First-principles data

Within MACE-MPA-0 (machine-learned potential), Ir3NiSi2 (Fmmm) is found to have a bulk modulus of 207 GPa.
Within MACE-MPA-0 (machine-learned potential), monoclinic ordered In₀.₆Ga₀.₄P₀.₄As₀.₆ (Cm, monoclinic) is found to have a bulk modulus of 61 GPa.
tetragonal Cu₄Ag₃Rh (I4/mmm, tetragonal) was studied in MACE-MPA-0 (machine-learned potential), where its bulk modulus equals 116 GPa.
In2AgAu3Sn3 (P3m1) was studied in PET-OMat-S (machine-learned potential), where its bulk modulus equals 60 GPa.
Within DFT (LDA), SnSbAs2 (R3m) is found to have a bulk modulus of 46 GPa.
tetragonal ZnCu₂Ca₂O₂S₂ (I4/mmm, tetragonal) was studied in MACE-MPA-0 (machine-learned potential), where its bulk modulus equals 82 GPa.
tetragonal ordered Cd₀.₈Mg₀.₂Se (I4̄, tetragonal) was studied in MACE-MPA-0 (machine-learned potential), where its bulk modulus equals 40 GPa.
Experiment gives TaSe2 (phase not stated) a bulk modulus of 44 GPa. Within r²SCAN+D3(BJ), TaSe2 (R-3m) is found to have a bulk modulus of 43 GPa.
Within DFT-r2SCAN, Ta2V2Si4As3P (I4mm) is found to have a bulk modulus of 167 GPa.
Within DFT-PBEsol, tetragonal GaCuBr₄ (I4̄, tetragonal) is found to have a bulk modulus of 9 GPa.
InGaMgS4 (R3m) was studied in SevenNet-l3i5 (machine-learned potential), where its bulk modulus equals 65 GPa.
AlSc6InN8 (C2/m) was studied in PET-OMat-S+D3(BJ) (machine-learned potential), where its bulk modulus equals 205 GPa.
trigonal Cu₃MgS₃Te (P3m1, trigonal) was studied in PET-OMat-S (machine-learned potential), where its bulk modulus equals 64 GPa.
orthorhombic Pt₅PdB₂ (Immm, orthorhombic) was studied in MACE-MPA-0 (machine-learned potential), where its bulk modulus equals 223 GPa.
Sc2CrCo3 (R-3m) was studied in DFT-r2SCAN, where its bulk modulus equals 172 GPa.
C20H13Br2N (P-1) was studied in rVV10, where its bulk modulus equals 10 GPa.
In experiments on CuCaO2 (P4/mmm), the bulk modulus is 96 GPa. Within DFT-r2SCAN, orthorhombic CuCaO₂ (Cmmm, orthorhombic) is found to have a bulk modulus of 129 GPa.
Within PET-OMat-S (machine-learned potential), Ca2SnN2 (C2/m) is found to have a bulk modulus of 68 GPa.
Within DFT-HSE06, YGaPbSi (P4/mmm) is found to have a bulk modulus of 63 GPa.
Within PET-OMat-S (machine-learned potential), orthorhombic ordered In₀.₄Al₀.₆As₀.₈Sb₀.₂ (Imm2, orthorhombic) is found to have a bulk modulus of 55 GPa.
Within HSE06+D3, SbSeBr (P63mc) (on the lattice of SbSeCl) is found to have a bulk modulus of 29 GPa.
tetragonal PtCo₂Fe₄Mn (I4/mmm, tetragonal) was studied in DFT-r2SCAN, where its bulk modulus equals 170 GPa.
monoclinic V₄Hf₃N₇ (C2/m, monoclinic) (same cell size and shape as Hf₃Nb₄N₇) was studied in MACE-MPA-0 (machine-learned potential), where its bulk modulus equals 137 GPa.
Eu3Mg4Y (P4/mmm) was studied in DFT-r2SCAN, where its bulk modulus equals 27 GPa.